First-principles data

Calculations on Zr2Sn2S7Se [P3m1, #156] with HSE06@PBE yield a calculated direct gap Eg,dir of 2.072 eV.
With PBE+U, we obtain for SrFe2Al2O6 [I4cm, #108] a unit-cell parameter a of 10.01 angstrom and a c-axis length of 6.625 angstrom.
Calculations on Sn5Si3 [P-43m, #215] with PBE (remark: doubtful) yield an empirically estimated Vickers hardness of 2.960 GPa, a polycrystalline longitudinal elastic wave velocity vl of 3.992 km s⁻¹, an isotropic aggregate VS of 2.043 km s⁻¹ and a θD from the mean sound velocity of 219.4 K.
Experiment gives Sn (Fd-3m) a volume of 34.19 Å³/atom (diffraction). With MACE-MPA-0 (machine-learned potential), we obtain for α-Sn [Fd-3m] a volume per atom of 36 Å3/atom.
As measured, Mg3Bi2 (P-3m1) has a formation enthalpy of -155 kJ/mol (La2O3 type (D5_2), 298 K). With PBE, we obtain for α-Mg3Bi2 [P-3m1, #164] a heat of formation of -0.2 eV per atom.
Calculations on CdZnSSe [Pmm2, #25] (-0.8% uniaxial strain along [001]) with PBE (remark: doubtful) yield a static dielectric constant of 11.
Calculations on TiCoAl4 [R-3m] with PET-OMat-S (machine-learned potential) (remark: without LO-TO splitting) yield a top zone-centre optical mode of 355 1/cm.
With PBEsol, we obtain for HfTiGe2 [Cmmm] (on the lattice of HfTiSi2) a mean NN distance of 2.629 angstrom and a mean bond length between the Ge site and its 12 nearest neighbours of 2.819 angstrom.
Calculations on PdPtSe2 [P-3m1, #164] with PBE yield an elastic stiffness coefficient c33 of 156.4 GPa, an elastic stiffness coefficient c44 of 5.63 GPa, a ν (Hill average) of 0.458, a polycrystalline longitudinal elastic wave velocity vl of 3.570 km s⁻¹, an isotropic aggregate VS of 0.994 km s⁻¹ and a θD from the mean sound velocity of 126.1 K.
Experiment gives FePO4 (Pnma) a formation enthalpy of -299.6 kcal/mol (heterosite). Calculations on olivine FePO4 [Pnma, #62] with PBEsol (remark: not the ground state) yield a heat of formation of -1.8 eV per atom.
With PBE, we obtain for hcp Lu (-2.25% uniaxial strain along [0001]) (remark: without LO-TO splitting) a top zone-centre optical mode of 132 1/cm.
With LDA, we obtain for Pb2HfZrO6 [Fm-3m, #225] (remark: doubtful) a harmonic average of the effective mass of holes over crystal directions of 1.575 m₀.
With HSE06, we obtain for TiSn3S7Se [P3m1] a calculated energy gap of 0.9 eV.
Measurements on unstrained FeCr2O4 (spinel, Fd-3m) find a saturation moment per atom of 0.12 μB. With PBEsol, we obtain for chromite (FeCr2O4) (+2% uniaxial strain along [110], other dimensions held) a net spin moment of 0.3 μ_B/atom.
Calculations on α-Si3N4 (-1.5% uniaxial strain along [11-20], other dimensions held) with PBEsol (remark: doubtful) yield an E_strained − E_unstrained of 3.146 meV per atom.
Calculations on PdAu3 [I4/mmm, #139] (-0.75% uniaxial strain along [001]) with r2SCAN yield a unit-cell parameter a of 4.142 angstrom, a c-axis length of 7.867 angstrom, a ρ_calc of 17.16 g/cm^3, a mean NN distance of 2.856 angstrom, a d_min(Pd–first shell) of 2.856 angstrom and a longest Pd bond length in the first coordination shell of 2.929 angstrom.
With r2SCAN, we obtain for Al2WMo [C2/m, #12] (+1% biaxial strain in the (001) plane) a longest W bond length in the first coordination shell of 3.255 angstrom and a lattice strain Δd/d0 of the (001) planes of -0.612 %.
With PBE, we obtain for K2TaNbO6 [P4mm, #99] (+1% biaxial strain in the (001) plane) (remark: doubtful) an effective mass of electrons of 0.42 m₀.
Calculations on Ga4Te3Se [P-3m1] (P-3m1 order with 17% unlike pairs) with PET-MAD-S 1.6+D3(BJ) (machine-learned potential) yield a Voigt–Reuss–Hill shear modulus of 17.54 GPa, a polycrystalline Young's modulus (Hill) of 43.43 GPa, a maximum phonon frequency at Γ (simulation cell) of 297.7 1/cm, a total-energy difference E − E(ordered P3m1) of -0.103 meV per atom and a ν (Hill average) of 0.238.
With CHGNet 0.3.0 (machine-learned potential), we obtain for Hf2TiN3 [P-3m1, #164] (-4.5% biaxial strain in the (0001) plane) a volume per atom of 11 Å3/atom.
With PET-OMat-S (machine-learned potential), we obtain for Bi2FeAlO6 [C2/m, #12] a wavenumber of the lowest-lying optical phonon at the Brillouin zone centre (negative if imaginary) of -188.9 1/cm.
With HSEsol, we obtain for In2YAlN4 [P1] a calculated energy gap of 2.0 eV.
Calculations on TiSi [Cmmm, #65] (+2.25% shear strain between [010] and [001]) with LDA yield a N(E) within ~0.2 eV of EF of 0.533 states/eV per atom, an average band velocity magnitude at EF of 4.518 10⁵ m/s, an E_strained − E_unstrained of 0.035 meV per atom and a shear stress τ of 0.135 GPa.
Calculations on InGaN2 [P3m1, #156] (+3.6% shear strain between [0001] and [1-100]) with PBEsol yield an E_strained − E_unstrained of 3.256 meV per atom and a shear stress τ of 2.158 GPa.